compound & space group & system & theory & remark & result & measured \\
\hline
YUBi2 & P4/mmm & - & HSEsol & - & net moment 0.68 μB per atom & - \\
L10 NiFe & P4/mmm & - & DFT (r2SCAN) & - & volume 11.2 Å³ per atom & volume 11.49 Å³/atom (diffraction) \\
BaMgAg2Ta2O8 & P-3 & - & SevenNet-0 (machine-learned potential) & - & shear modulus (Hill average) 17.04 GPa; Young's modulus (Hill average) 47.48 GPa; elastic constant C11 106.6 GPa; elastic constant C12 80.85 GPa; elastic constant C13 49.15 GPa; elastic constant C33 101.2 GPa & - \\
BaSrSb2O6 & Cm & - & DFT (r2SCAN) & - & mean electron mass 0.31 electron masses & - \\
Ti2SiMoC4 & P3m1 & - & MACE-MPA-0 (machine-learned potential) & - & lowest optical phonon at the zone centre (negative if imaginary) 46.19 cm⁻¹ & - \\
TiCu5 & F-43m & +1.5% uniaxial deformation along [110] & r2SCAN+D3(BJ) & - & volume 12.3 Å³ per atom & - \\
ScCuSO & R3m & - & EV93 & - & calculated band gap 1.42 eV & - \\
Cd2Zn3Se3Te2 & Cm & - & rSCAN & - & calculated band gap 1.08 eV & - \\
W2MoS6 & - & 2D form & hybrid DFT (HSE06) & - & calculated smallest direct gap 2.124 eV & - \\
ScTaRuIn & P4mm & - & PET-MAD-S 1.6 (machine-learned potential) & without LO-TO splitting & top optical phonon 236 cm⁻¹ & - \\
Ga4AlB3P8 & Pmm2 & - & DFT-PBEsol & - & energy of formation -0.24 eV per atom & - \\
WAs & I4_1md & at the lattice parameters of TaAs & DFT-PBEsol & without LO-TO splitting & top optical phonon 257 cm⁻¹ & - \\